First-principles data

A15 V3Si (Pm-3n), +1% uniaxial strain along [110] / r2SCAN / average volume per atom 12.9 Å3/atom [experimental value: unstrained V3Si (Pm-3n): volume 13.24 Å³/atom (diffraction)]
Kr (Fm-3m, cubic) / HSE06+D3 / computed minimum direct band gap 8.644 eV / VRH shear modulus G 0.88 GPa / Hill Young's modulus E_H 2.23 GPa / c11 2.28 GPa / c12 1.30 GPa / c44 1.30 GPa [experimental value: Kr (solid, Fm-3m): band gap 11.7 eV (from Wannier series limit, n=2 and 3 lines, optical exciton series)]
RhPS (Pmn2_1, orthorhombic) / PBEsol (remark: without LO-TO splitting) / highest-frequency Γ mode without LO–TO splitting 469 cm⁻¹
MoSe2 (C2/m, monoclinic) / mBEEF / computed energy gap 0.00 eV [experimental value: MoSe2 (2H, P63/mmc): band gap 1.16 eV (single crystal, 300 K, FTIR transmission)]
ordered Ba3Mg0.5Hg0.5 (I4/mmm, tetragonal) / HSE06 (remark: without LO-TO splitting) / highest-frequency Γ mode without LO–TO splitting 145 cm⁻¹
RhCu7 (P-6m2, hexagonal), under an applied pressure of 10 GPa / r2SCAN / (V − V_0)/V_0 -5.806 %
La2ZrN2Se2 (I4/mmm, tetragonal) / r2SCAN / formation energy from the elements -2.08 eV atom⁻¹
Mo2CrPdN (P4/mmm) / AM05+SOC / density of states N(E) averaged over approximately E_F ± 0.2 eV 0.985 states/eV per atom / maximum local spin moment 0.508 Bohr magnetons / maximum absolute local orbital moment 0.006 Bohr magnetons
PtPd2Al (Fmmm, orthorhombic) / PBEsol / average volume per atom 14.4 Å3/atom
ZrCoSi (Pnma) / r2SCAN / average volume per atom 14.6 Å3/atom
Al4AsSb3 (R3m) / r2SCAN / m_h* (harmonic average over directions) 0.217 mₑ
BiGaO3 (P4mm, tetragonal) / rev-vdW-DF2 / formation energy from the elements -1.70 eV atom⁻¹
Sb3Se4 (R-3m, rhombohedral), uniaxial strain ε = -1.2% along [11-20] / r2SCAN+D3(BJ) / density of states N(E) averaged over approximately E_F ± 0.2 eV 0.377 states/eV per atom / E(ε) − E(0) -0.579 meV per atom / uniaxial stress σ (positive in tension) 0.693 GPa
UIr3B2 (P6/mmm, hexagonal), uniaxial strain ε = +1% along [0001] / PBEsol / mean transverse strain ε_trans -0.339 %
FeRhNi4 (Amm2), +2% biaxial strain in the (001) plane / PBEsol (remark: doubtful) / E(ε) − E(0) 10.08 meV per atom
SnZnSeTe (R3m, rhombohedral) / rVV10 / formation energy from the elements -0.33 eV atom⁻¹
C6H4BCl3N2Se (C2/m, monoclinic), under an applied pressure of 3 GPa / rVV10 (remark: without LO-TO splitting) / highest-frequency Γ mode without LO–TO splitting 3190 cm⁻¹
ZrS3 (Cmcm, orthorhombic), under an applied pressure of 3 GPa / TPSS / m_h* (harmonic average over directions) 1.748 mₑ [experimental value: ZrS3 (P21/m) at ambient pressure: hole mass 0.87 m_e (along b, nano-ARPES)]
Ge6SiC (P3m1, trigonal), (0001) biaxial strain, ε_∥ = -3.6%, ε_⊥ = 0 / LDA / computed energy gap 0.00 eV
Sc2RuRhCo4C2 (I4/mmm, tetragonal) / r2SCAN / ρ 7.628 g cm⁻³ / average nearest-neighbour interatomic distance 2.108 Å / length of lattice vector a 5.458 Å / c-axis length 8.091 Å / mean distance d_avg of the 2 nearest atoms from the Rh site 2.035 Å
K2NaTa3O9 (P-3m1, trigonal) / r2SCAN / average volume per atom 12.6 Å3/atom
BaZnGa2Ge (I-4m2, tetragonal) / PET-MAD-S 1.6 (machine-learned potential) / VRH shear modulus G 28.12 GPa / Hill Young's modulus E_H 71.57 GPa / c11 75.93 GPa / c12 42.53 GPa / c13 37.00 GPa / c33 87.21 GPa
HfZr2S6 (P-31m, trigonal), in the HfTi2S6 lattice / rev-vdW-DF2 / computed minimum direct band gap 1.087 eV
SrMnSeO6 (P312, trigonal), in the SrMnSO6 lattice / evGW0@r2SCAN / computed energy gap 3.72 eV